In the lab, InTaO4 (P2/c) shows a volume of 11.98 Å³/atom (diffraction). We ran MACE-MPA-0 (machine-learned potential) on InTaO4 (P-4m2) and found that its mean atomic volume is 11.6 Å³/atom.
When BaFe2PAs (I4mm) ((110)-plane biaxial strain: +1.5%) is calculated with SCAN, the mean atomic volume is 18.8 Å³/atom.
When KLiAu2S2 (Amm2) ((001)-plane biaxial strain: +1.6%) is calculated with PBE, the mean atomic volume is 27.0 Å³/atom.
When ZrTiO4 (I41/amd) is calculated with PBEsol, the mean atomic volume is 12.2 Å³/atom.
Measurements on Cd0.5Hg0.5O (C2/m) find a volume of 15.04 Å³/atom (diffraction). When ordered Cd0.5Hg0.5O (P4/mmm) is calculated with rSCAN, the mean atomic volume is 13.8 Å³/atom.
When TiZr2MoB8 (Pmmm) is calculated with PET-OMat-S (machine-learned potential), the mean atomic volume is 9.4 Å³/atom.
When GaAlNAs (P3m1) ((0001)-plane biaxial strain: +2%) is calculated with revPBE, the mean atomic volume is 18.3 Å³/atom.
We ran PBEsol on Cs2SnCdBr3Cl3 (Pmmm) and found that its mean atomic volume is 33.3 Å³/atom.
In the lab, unstrained GeO2 (P42/mnm) shows a volume of 9.23 Å³/atom (diffraction). We ran revPBE+D3(BJ) on rutile GeO2 ((100)-plane biaxial strain: +2%) and found that its mean atomic volume is 9.7 Å³/atom.
We ran SevenNet-l3i5 (machine-learned potential) on Ru2Ni6GeSi3 (Pm) and found that its mean atomic volume is 12.0 Å³/atom.
Experimentally, BiTaO4 (Pnna) has a volume of 13.72 Å³/atom (diffraction). When BiTaO4 (P-4m2) is calculated with PET-OMAD-S (machine-learned potential), the mean atomic volume is 12.1 Å³/atom.
In the lab, unstrained Mo2N (I41/amd) shows a volume of 11.76 Å³/atom (diffraction). We ran MACE-MPA-0 (machine-learned potential) on tetragonal Mo2N ((001)-plane biaxial strain: -2%) and found that its mean atomic volume is 12.0 Å³/atom.